First-principles data

Measurements on RbF (Fm-3m) find a = 5.63 Å (NaCl structure, x-ray diffraction). According to PBE, rock-salt RbF [Fm-3m] has a lattice constant a of 5.745 Å. As measured, Sb2Te3 (R-3m) has a longitudinal speed of sound of 2.95 km/s (polycrystal, 300 K, resonant ultrasound), a transverse speed of sound of 1.75 km/s (polycrystal, 300 K, resonant ultrasound) and a Debye temperature of 160 K. According to BEEF-vdW, alpha-diantimony tritelluride has a longitudinal speed of sound of 2.06 km/s, a transverse speed of sound of 1.31 km/s and a Debye temperature of 112 K. According to RPBE, GdAs (gadolinium monoarsenide) [Fm-3m, #225] has a spin moment of Gd of 6.95 μB. Experiment gives BiTeCl (P63mc) a = 4.245, c = 12.399 Å (hexagonal layered low-pressure phase, single crystal, single-crystal XRD). According to vdW-DF-cx, BiTeCl (bismuth tellurium chloride) [P63mc, #186] has a lattice constant a of 4.230 Å and a lattice constant c of 12.590 Å. At the B3LYP level, Ga3Co [P42/mnm, #136] shows a spin moment of Co of 0.00 μB. According to HSE06, monoclinic lithium zirconium oxide [C2/c, #15] has a volume of 10.1 Å³/atom. According to AM05, Pt2B [P63/mmc, #194] has a lattice constant a of 2.891 Å and a lattice constant c of 10.331 Å. As measured, CsF (Fm-3m) has a formation enthalpy of -132.3 kcal/mol (298 K). At the PET-OMat (a learned potential that was trained on PBE), at its own relaxed structure and not DFT's level, rock-salt caesium fluoride shows a formation energy of -2.64 eV/atom. Experiment gives Ca5B3O9F (Cm) a = 8.129, b = 16.051, c = 3.539 Å (diffraction structure determination, on the paper's own axes). According to HSE06, Ca5B3O9F [Cm, #8] has a lattice constant a of 8.136 Å, a lattice constant b of 16.087 Å, a lattice constant c of 3.545 Å and a cell angle β of 100.80 degrees. When KI (Fm-3m) is measured, the electronic permittivity is 2.69 (NaCl type). According to r²SCAN0, KI (potassium iodide) [Fm-3m, #225] has an electronic permittivity of 2.64. In experiments on InCl (P213), a = 12.368 Å (diffraction). According to PBEsol, α-indium monochloride has a lattice constant a of 12.057 Å. Experimentally, LaCuOS (P4/nmm) has a band gap of 3.1 eV (ZrCuSiAs type). According to HSE06, LaCuOS [P4/nmm] has a calculated band gap of 2.99 eV.